MgCd3O4 (space group P-43m) by HSE06 hybrid DFT -> calculated E_g (direct) 1.83 eV, D_calc 5.86 g/cc, formation energy with respect to competing phases 61 meV atom⁻¹
Bi2GeTe4 (space group R3m) by HSE06 hybrid DFT -> calculated E_g (direct) 0.60 eV, calculated electronic band gap E_g with SOC included 0.00 eV; vs expt.: Bi2GeTe4 (R-3m): band gap 0.2 eV; Bi2GeTe4 (R-3m): band gap 0.2 eV (0 K)
Zn2TaN3 (space group P6_3mc) by HSE06 hybrid DFT -> calculated E_g (direct) 3.59 eV
Zn3MoN4 (space group Pmn21) by r2SCANh -> calculated E_g (direct) 3.49 eV, calculated electronic band gap E_g with SOC included 3.21 eV, D_calc 5.99 g/cc, formation energy with respect to competing phases -127 meV atom⁻¹
KCuO (space group I4/mmm) by HSE06 hybrid DFT -> calculated E_g (direct) 2.95 eV
La(CN2)Cl (space group P2_1/m) by HSE06 hybrid DFT -> calculated E_g (direct) 5.06 eV, calculated electronic band gap E_g with SOC included 4.67 eV
lithium tin trichloride (space group R3c) by HSE06 hybrid DFT -> calculated E_g (direct) 4.65 eV, calculated electronic band gap E_g with SOC included 4.54 eV
Cu2MgGeTe4 (space group I-42m) by HSE06 hybrid DFT -> calculated E_g (direct) 0.91 eV, calculated electronic band gap E_g with SOC included 0.65 eV
Al7W12MoO48 (space group P1) by HSE06 hybrid DFT -> calculated E_g (direct) 3.40 eV
stannite CuZn2InS4 (space group I-42m) by HSE06+D3 -> calculated E_g (direct) 2.20 eV, calculated electronic band gap E_g with SOC included 2.20 eV, D_calc 4.55 g/cc, formation energy with respect to competing phases 3 meV atom⁻¹
In2Ga3As3S3 (space group Pmm2) by HSE06 hybrid DFT -> calculated E_g (direct) 1.63 eV, calculated electronic band gap E_g with SOC included 1.60 eV, D_calc 4.55 g/cc, formation energy with respect to competing phases 27 meV atom⁻¹
Rb4HgSe3 (space group Cc) by HSE06 hybrid DFT -> calculated E_g (direct) 2.49 eV
RbPrO2 (space group R-3m) by HSE06 hybrid DFT (remark: 4f levels left out) -> calculated E_g (direct) 4.81 eV, calculated electronic band gap E_g with SOC included 4.73 eV
InGa2AlO6 (space group C2/m) by HSE06 hybrid DFT -> calculated E_g (direct) 4.11 eV, calculated electronic band gap E_g with SOC included 4.09 eV
SiSe (space group Cmc21) by HSE06 hybrid DFT -> calculated E_g (direct) 1.13 eV, calculated electronic band gap E_g with SOC included 1.01 eV
ScB3O6 (space group Ibam) by HSE06 hybrid DFT -> calculated E_g (direct) 5.83 eV, D_calc 3.24 g/cc, formation energy with respect to competing phases 72 meV atom⁻¹
Cs2K2TeO5 (space group P4_2/mnm) by r2SCANh -> calculated E_g (direct) 3.83 eV, D_calc 4.55 g/cc, formation energy with respect to competing phases -41 meV atom⁻¹
Na3GdI6 (space group C2) by HSE06 hybrid DFT -> calculated E_g (direct) 4.09 eV
Sr4CaO5 (space group I4/m) by HSE06 hybrid DFT -> calculated E_g (direct) 4.98 eV, calculated electronic band gap E_g with SOC included 4.86 eV, D_calc 4.75 g/cc, formation energy with respect to competing phases 18 meV atom⁻¹
LiCa2CuN2 (space group P42/mnm) by HSE06 hybrid DFT -> calculated E_g (direct) 2.12 eV
AgZn3GaS5 (space group C222_1) by HSE06 hybrid DFT -> calculated E_g (direct) 2.52 eV
CaY2O4 (space group Fd-3m) by HSE06 hybrid DFT -> calculated E_g (direct) 5.93 eV
12R-Ba4CeMn3O12 by HSE06 hybrid DFT -> calculated E_g (direct) 3.82 eV
Sr3Ga3N5 (space group P-1) by HSE06 hybrid DFT -> calculated E_g (direct) 2.56 eV, calculated electronic band gap E_g with SOC included 2.56 eV
Zn2Sn2AsP3 (space group C2) by HSE06 hybrid DFT -> calculated E_g (direct) 1.40 eV, calculated electronic band gap E_g with SOC included 1.36 eV
T1-phase NaNbO3 (space group Cmcm) by HSE06 hybrid DFT -> calculated E_g (direct) 3.15 eV; vs expt.: NaNbO3 (Pbcm): smallest direct gap 4.45 eV (295 K, spectroscopic ellipsometry)
double perovskite Ba2MgTeO6 by HSE06 hybrid DFT -> calculated E_g (direct) 3.94 eV
ZnBeSi2N4 (space group Pc) by HSE06 hybrid DFT -> calculated E_g (direct) 6.13 eV
BaSrNiWO6 (space group P4/nmm) by r2SCAN+U -> calculated E_g (direct) 3.62 eV
AgMg2InS4 (space group Cm) by HSE06 hybrid DFT -> calculated E_g (direct) 1.75 eV, calculated electronic band gap E_g with SOC included 1.73 eV
scheelite-type barium tungstate by HSE06 hybrid DFT -> calculated E_g (direct) 6.36 eV, calculated electronic band gap E_g with SOC included 6.27 eV
GeSiSe3 (space group C2/m) by HSE06+D3 -> calculated E_g (direct) 1.50 eV, calculated electronic band gap E_g with SOC included 1.46 eV, D_calc 4.72 g/cc, formation energy with respect to competing phases 54 meV atom⁻¹